DFT results

SevenNet-l3i5 (machine-learned potential) predicts that the tantalum niobium selenide TaNbSe5 in P2/m, monoclinic has a volume of 29.2 Å³/atom.

Experiment gives unstrained Sn (Fd-3m) a volume of 34.19 Å³/atom (diffraction). LDA predicts that α-tin in Fd-3m, cubic (-1% biaxial strain in the (111) plane) has a volume of 33.5 Å³/atom.

PBE predicts that RuCuAl in F-43m (+3% biaxial strain in the (111) plane) has a volume of 15.4 Å³/atom.

PET-MAD-S 1.6 (machine-learned potential) predicts that the potassium zinc telluride K6ZnTe4 in P6_3mc, hexagonal has an elastic constant C44 of 9.98 GPa, a Poisson's ratio (Hill average) of 0.292, a longitudinal speed of sound in a polycrystal of 2.910 km/s, a transverse speed of sound in a polycrystal of 1.577 km/s and an elastic Debye temperature of 154.8 K.